Simulation summary

ScS(10-10) (P6<sub>3</sub>/mmc, No. 194), t<sub>film</sub> = 9.2 Å
functional: rev-vdW-DF2
calculated band gap E<sub>g</sub>: 0.0 eV
experimental value: bulk ScS (Fm-3m): band gap 0 eV (a metal, no gap)

GaS (Cm, No. 8)
functional: rVV10
volume per atom: 22 Å³ per atom
experimental value: GaS (P63/mmc): volume 21.57 Å³/atom (diffraction)